Simulation summary

AgAl2Cu (P2/m) by EAM (force field) (remark: doubtful: it relaxed to a cell whose proportions differ from the given one's by over 8%) => bulk modulus 121 GPa
Co3Li5O10Zr2 (P1) by PBE+U => lattice constant a 5.204 Å, lattice constant b 5.312 Å, lattice constant c 8.039 Å
Ge3Si (P63mc), +4.5% shear strain between [0001] and [1-100] by DFT-r2SCAN => computed band gap 0.24 eV
F3Lu (P-3m1) by DFT-PBE => density 6.974 g/cm³; vs observed: F3Lu (Pnma): density = 8.44 g/cm³
BiLi3 (P63/mmc), +1.6% [11-20] uniaxial strain by vdW-DF-C09 (remark: without LO-TO splitting) => highest zone-center phonon frequency 409 cm-1
BiGeSbSe4 (R3m) by rVV10 => density 6.136 g/cm³, mean distance to the nearest neighbour 2.855 Å, lattice constant a 4.129 Å, lattice constant c 39.54 Å, mean distance from the Se site to its first shell of neighbours 2.981 Å
Nb6InSi (Pm-3) by MACE-MPA-0 (machine-learned potential) (remark: without LO-TO splitting) => highest zone-center phonon frequency 211 cm-1
HfO4Ti (I-4m2), under 6 GPa by revPBE => computed smallest direct gap 2.513 eV
cubic BaCl2 (Fm-3m) by RPBE => hole mass (harmonic mean over directions) 1.354 m_e
CHgRu3 (Pm-3m), -2% [110] uniaxial strain by DFT-PBEsol (remark: doubtful) => volume 13.3 Å³/atom
BaBiFS2 (P4/nmm), same cell size and shape as SrBiS2F by PBE+D3(BJ) => lowest optical phonon at the zone centre (negative if imaginary) 24.94 cm⁻¹
FeO8RuSr4 (Cmmm) by PBE+U => lattice constant a 5.593 Å, lattice constant b 12.65 Å, lattice constant c 5.595 Å
NbO6Pb2Ti (P4mm) by MACE-MPA-0 (machine-learned potential) => bulk modulus 59 GPa
AsS (C2/c) by r2SCAN+D3(BJ) => density 3.561 g/cm³, mean distance to the nearest neighbour 2.233 Å, lattice constant a 9.941 Å, lattice constant b 9.238 Å, lattice constant c 8.913 Å, β of the conventional cell 102.8 °; vs observed: a = 9.956, b = 9.308, c = 8.869 Å (single crystal, 298 K, single-crystal X-ray diffraction, on the paper's own axes); AsS (realgar, P21/c): density = 3.6 g/cm³ (given as specific gravity)
In3O6Sc (R3) by DFT-PBE => computed band gap 2.23 eV
BGaP2 (R3m), +1% [0001] uniaxial strain by MACE-MPA-0 (machine-learned potential) => volume 15.9 Å³/atom